Within r²SCAN, potassium red bronze (KMo3O9) is found to have a lattice constant a of 14.592 Å, a b-axis lattice constant of 7.662 Å and a unit cell parameter beta of 92.53 deg.
Li2 O3 Si1 (space group Cmc21) was studied in HSE06+D3, where its calculated lowest direct bandgap equals 7.74 eV.
Within r²SCAN, Ba1 Er2 O5 Zn1 (space group Pnma) is found to have a static dielectric constant of 18.3. In the lab, Ba1 Er2 O5 Zn1 (Pnma) shows a static permittivity of 16.3 (ceramic, at 9.9 GHz).
Within r²SCAN+D3, Mn3 Sn1 (space group P63/mmc) is found to have an aggregate shear modulus of 43.0 GPa, a polycrystalline elastic modulus E of 108 GPa and a Poisson's ratio of a randomly oriented polycrystal of 0.254.
Cl1 O1 Ti1 (space group Pmmn) was studied in r²SCAN+rVV10, where its elastic modulus C33 equals 33.6 GPa, its elastic modulus C44 equals 13.1 GPa and its elastic modulus C66 equals 50.3 GPa.
Within LAK, As1 Cl1 Hg3 S4 (space group P63mc) is found to have a volume per atom of 26.4 Å³/atom.
Within B3LYP, Cl6 W1 (space group R-3) (remark: it relaxed far from the starting structure) is found to have a volume per atom of 109.0 Å³/atom. In experiments on Cl6 W1 (R-3), the volume is 25.50 Å³/atom (diffraction).
Within r²SCAN with independent particles and r²SCAN's gap, where absorption reaches 1 per μm, Na2SO4-V (with r2SCAN cell and atomic positions) is found to have a calculated E_g^opt of 7.38 eV.
Within revPBE+D3, H1 K1 O1 (space group P21/c) is found to have a lattice constant a of 5.667 Å, a b-axis lattice constant of 3.966 Å, a lattice parameter c of 7.953 Å and a unit cell parameter beta of 110.82 deg. When it is measured, a = 5.947 Å (77 K, neutron powder diffraction, on the paper's own axes).
double perovskite Ba2MgWO6 was studied in PBEsol, where its lattice constant a equals 8.073 Å. Experiment gives it a = 8.108 Å (diffraction).
Within BEEF-vdW, with its ensemble's spread, Sc5Ge3 (space group P63/mcm) is found to have a formation energy of -0.81 eV atom⁻¹.
B1 BaSe was studied in revPBE+D3, where its calculated bandgap equals 2.06 eV. Measurements on it find a band gap of 3.7 eV.
h-YMnO3 (space group P63cm) was studied in r²SCAN0, where its magnetic moment equals 0.27 μB/atom. In the lab, YMnO3 (hexagonal, P63cm) shows a saturation moment per atom of 0.04 μB (in a saturating field, average per Mn over oxygen-deficient strained film on Al2O3 with coexisting ferromagnetic and antiferromagnetic regions, SQUID magnetometry).
Within r²SCAN+D4, Bi1 Ge1 Rb1 S4 (space group P21/c) is found to have a formation energy of -0.76 eV atom⁻¹.
Within OFR2, auricupride (Cu3Au) is found to have a longitudinal elastic wave velocity of 4.32 km s⁻¹, a shear wave velocity of 2.05 km s⁻¹ and a characteristic Debye temperature Θ of 290 K. In experiments on it, the Debye temperature is 284 K.
rhodochrosite (MnCO3) (space group R-3c) was studied in vdW-DF-cx, where its formation energy equals -1.49 eV atom⁻¹. In experiments on it, the formation enthalpy is -895 kJ/mol (MgCO3 type, 298 K).